Computed values

ZnS in P3m1 / r2SCAN / atomic volume 20 Å³ per atom [observed: ZnS (8-layer polytype, P63mc): volume 19.71 Å³/atom (diffraction)]
wurtzite ZnTe in P63mc, hexagonal / PET-MAD-S 1.6 (machine-learned potential) / Hill shear modulus 24.05 GPa / isotropic Young's modulus in the Voigt–Reuss–Hill (VRH) scheme 61.62 GPa / C11 81.39 GPa / C12 33.19 GPa / C13 24.53 GPa / C33 95.07 GPa [observed: ZnTe (F-43m): shear modulus 23.5 GPa, Young's modulus 60 GPa (polycrystal, 298 K)]
Ga2Te2S3 in C2/m, monoclinic / TASK / calculated band-gap energy 1.2 eV
C9H6CrO3 in P21/m, monoclinic / HSE06+D3 / atomic volume 11 Å³ per atom [observed: volume 11.10 Å³/atom (100 K, diffraction)]
VSe in P63/mmc, +1.2% biaxial strain in the (10-10) plane / PBEsol+DMFT (remark: not the ground state) / maximum long-time d-shell magnetic moment in the paramagnetic phase 2.961 Bohr magnetons / largest instantaneous d-shell magnetic moment 3.106 Bohr magnetons
ZrCoSi in Pnma, +3% biaxial strain in the (100) plane, other dimensions held / r2SCAN / electronic density of states near the Fermi level (within about 0.4 eV) 0.697 states/eV per atom / strain energy Es 33.51 meV per atom / avg. in-plane stress (+ = tension) 11.34 GPa
Ni6TiSi in P4/mmm, tetragonal / PBEsol / ΔHf -0.5 eV/atom
Sn4AgAu in Fd-3m, cubic / r2SCAN / ΔHf 0.0 eV/atom
VBaAsO6 in P312, trigonal / HSE06 / calculated Eg (direct) 2.949 eV
MgMnPt2N in P4/mmm / LDA (remark: not the ground state) / electronic density of states near the Fermi level (within about 0.2 eV) 0.637 states/eV per atom / spin polarization around the Fermi energy 13.26 % / max. atomic spin moment ms 2.123 Bohr magnetons
Ag2Pd5Te in I4mm, tetragonal / rSCAN / calculated band-gap energy 0.0 eV
Al3S4 in Fd-3m / HISS (remark: doubtful: it includes the strain energy of another functional's geometry) / relative energy E_rel (reference: C2/m structure) -41.10 meV per atom